First-principles data

According to PET-OMat-S (machine-learned potential), the neutral Ge_Si defect (next to 1 Ge and 3 Si) in trigonal Si2GeSn [P3m1] (36-atom cell, chemical potentials of the pure elements) has a defect formation energy of -0.1 eV.

At the vdW-DF-cx level, the (100) face of orthorhombic Al5P4As [Imm2] (thickness t = 7.8 Å) (remark: doubtful: it includes the strain energy of another functional's geometry) shows a surface energy of 1.1 J/m².

Measurements on Te (P3121) find a work function of 4.73 eV (thermal work function). At the hybrid DFT (HSE06) level, the (10-11) face of trigonal Te (thickness t = 17.9 Å) shows a work function of 5.4 eV.

At the rVV10 level, the Br_S defect (site 3 of 3) in monoclinic ZrS3 [P21/m] (+2% biaxial strain in the (001) plane, 1/24 doping) shows a lattice constant a of 5.290 Å, a lattice constant b of 3.746 Å, a lattice constant c of 8.979 Å, a mean distance from the doped site to its nearest neighbour of 2.719 Å and a change in volume per atom of 0.482 %.

At the DFT (PBEsol) level, the neutral C_i defect in rhombohedral HfNb3C4 [R-3m] (32-atom supercell) shows a density of states within about 0.4 eV of the Fermi level of 0.310 states/eV per atom.

At the DFT (PBEsol) level, orthorhombic Au2Ag7InSn2 [Amm2] shows a density of 11.19 g/cm³, a mean distance to the nearest neighbour of 2.879 Å, a lattice constant a of 9.373 Å, a lattice constant b of 3.021 Å, a lattice constant c of 15.74 Å and a mean distance from Sn to its 12 nearest neighbours of 3.016 Å.

According to PBE+D3, the (100) surface of CaCO [I4mm] (5.4 Å film) has a work function of 2.6 eV.

At the DFT (PBE) level, monoclinic In2Y3Al3N8 [Pm] shows a mean distance from In to its 4 nearest neighbours of 2.181 Å.

At the PBEsol+D3 level, the (11-20) face of trigonal MgZnO2 [P3m1] (thickness t = 4.9 Å) shows an electron affinity of 3.1 eV.

Measurements on bulk BN (zincblende, F-43m) find a band gap of 6.4 eV (300 K). At the DFT (PBE) level, the (110) face of zinc-blende BN (thickness t = 9.0 Å) shows a calculated band gap of 2.3 eV.

According to DFT (r2SCAN), the (100) face of tetragonal NdAu2Si2 [I4/mmm] (thickness t = 4.3 Å) (remark: not the ground state) has a calculated band gap of 0.0 eV.

At the PET-MAD-S 1.6 (machine-learned potential) level, trigonal HfTi2N3 [P-3m1] shows an elastic constant C44 of 183.6 GPa, a Poisson's ratio (Hill average) of 0.239, a longitudinal speed of sound in a polycrystal of 7.143 km/s, a transverse speed of sound in a polycrystal of 4.182 km/s and an elastic Debye temperature of 634.8 K.

According to DFT (PBEsol), Cs3Rb5O4 [Cm] has a mean electron mass of 0.34 electron masses.

According to DFT (PBEsol), the (010) face of orthorhombic Al2Cu [Cmcm] (thickness t = 5.8 Å) has a mean distance to the nearest neighbour of 2.608 Å, a distance between the film's outermost nuclei of 4.303 Å and a shortest distance between two atoms of 2.540 Å.

According to DFT (PBEsol), tetragonal ZrSn2GeO8 [I-4] has an energy of formation of -2.1 eV per atom.

According to DFT (PBEsol), the Pt_Cu defect in trigonal Cu2Al3 [P-3m1] (on 1 of 12 sublattice sites) has a substitution energy of -2.2 eV.

At the MEAM (force field) level, monoclinic Pd5Cu2 [C2/m] shows a bulk modulus of 178 GPa.

At the DFT (PBE) level, triclinic Cd8ZnHg3S2Se10 [P1] shows a volume of 29 Å³ per atom.

At the DFT (PBE) level, the (110) surface of NaH [Fm-3m] (8.5 Å film) shows a surface energy of 0.5 J/m².

According to DFT (PBE), a neutral H interstitial in WSn3S8 [R-3m] (24-atom cell) has a largest shift of a host atom of 0.361 Å.

According to DFT (PBE), the neutral N_i defect in ε-CoSi (32-atom supercell) has a calculated gap between filled and empty levels of 0.000 eV.

Measurements on CsMn2P2 (I4/mmm) find an ordered moment of 2.94 μB (for Mn, at 3.5 K, by neutron diffraction, on a powder). According to DFT (PBEsol), CsMn2P2 [I4/mmm] has a density of states within about 0.4 eV of the Fermi level of 0.673 states/eV per atom, a spin polarisation near the Fermi level of -59.58 % and a largest spin moment on one atom of 1.674 μB.

According to DFT (PBEsol), the (110) face of cubic Be2MnCo [Fm-3m] (thickness t = 7.4 Å) has a work function of 5.0 eV.

According to DFT (PBE), an isolated sheet of BiSbTe3 has an ionization potential of 5.2 eV.